Calculated properties

triclinic NSe2O in P-1, pressure: 2 GPa / Hartree-Fock / calculated bandgap: 7.1 eV
La2ZnPtO6 in R-3 / HSE06 / calculated bandgap: 3.5 eV
Rb2TeO2F4 in I4/m, -0.8% uniaxial strain along [001] / HSE12 / calculated bandgap: 5.8 eV
InGa2Al3P6 in Pmm2 / PBEsol / calculated bandgap: 1.2 eV
orthorhombic TiHf4Sc in Amm2, biaxially strained by +1.2% in the (100) plane / WC / calculated bandgap: 0.0 eV
Te2PtS6 in C2/m / HSE06+D3(BJ) / calculated bandgap: 1.1 eV
orthorhombic Ga2O3 in Pnma / HSE06 (remark: doubtful: the cells may differ in a second way, such as a distortion that only some of them made, so their differences needn't come from the stated change) / calculated bandgap: 3.4 eV; vs expt.: Ga2O3 (monoclinic, C2/m): band gap = 4.9 eV
tetragonal CuNb4Sc in P4/mmm, at the lattice parameters of ScZr4Cu / HSE06 / calculated bandgap: 0.0 eV
Ag2ScAlO4 in P-6m2, 2 + 2 superlattice / HSE06 / calculated bandgap: 3.0 eV
hexagonal Sb2Te in P-3m1, -1.6% axial strain in the [1-100] direction / HSE06+D3(BJ) / calculated bandgap: 0.0 eV
tetragonal SnSe2 in I-42d, at the lattice parameters of GeSe2 / SCAN+rVV10 / calculated bandgap: 1.2 eV; vs expt.: unstrained SnSe2 (P-3m1): band gap = 1.0 eV
trigonal Ta5ZrC6 in P-3m1 / HSE06 / calculated bandgap: 0.0 eV
tetragonal SrRbH2F in P4/mmm, at the lattice parameters of RbCaH2F / CAM-B3LYP / calculated bandgap: 6.6 eV
rhombohedral TiZn2GeO6 in R3 / PBE0+SOC / calculated bandgap: 5.2 eV
Ge5SSe3Te in R3m / TASK / calculated bandgap: 0.6 eV
ilmenite-type NbLiO3 in R-3, biaxially strained by +0.5% in the (0001) plane / DD-RSH-CAM / calculated bandgap: 6.9 eV; vs expt.: unstrained NbLiO3 (R3c): optical gap = 3.8 eV (single crystal, approximate, absorption edge at 330 nm)
chalcopyrite GaAgSe2 / vdW-DF3-opt2 / calculated bandgap: 0.2 eV; vs expt.: band gap = 1.8 eV (powder, optical band gap)
Rb2NaRhF6 in Fm-3m / HSE06 / calculated bandgap: 4.5 eV
Ga2AsSb in Cm, -1.5% uniaxial strain along [100] / HSE06 / calculated bandgap: 0.9 eV; vs expt.: unstrained GaAs0.5Sb0.5 (alloy, F-43m): band gap = 0.81 eV
tetragonal AgAuPtY in I-4m2, +1% axial strain in the [001] direction / PBEsol / calculated bandgap: 0.0 eV
rhombohedral Ga2TeSe in R-3m / HSE06 / calculated bandgap: 0.0 eV; vs expt.: GaTe0.5Se0.5 (alloy, monoclinic, C2/m): band gap = 1.8 eV (nanostructure, photoluminescence)
trigonal AlGa2P2As in P-3m1, pressure: 4.5 GPa / optPBE-vdW / calculated bandgap: 0.0 eV
AgI in Fm-3m / LDA / calculated bandgap: 0.2 eV; vs expt.: AgI (cubic): band gap = 2.8 eV
tetragonal Ga2PN in P-4m2 / HSE06 / calculated bandgap: 0.3 eV